compound & symmetry & system & method & result & experimental value \\
\hline
Mg2Ga2Se5 & P-3m1 & - & LDA & calculated bandgap 0.3 eV & - \\
Cu2ZrP2 & P-3m1 & +3% [0001] uniaxial strain & LDA & density of states within about 0.2 eV of the Fermi energy 0.156 states/eV per atom; strain energy per atom 8.242 meV/atom; longitudinal stress in uniaxial tension (+) or compression (−) 5.775 GPa & - \\
PbTiO3 & P21/m & - & LDA & mean atomic volume 14 Å^3/atom & PbTiO3 (P4mm): volume 12.68 Å³/atom (298 K, diffraction) \\
SrMgAg2Zn2 & P-3m1 & - & AM05 & mean atomic volume 21 Å^3/atom & - \\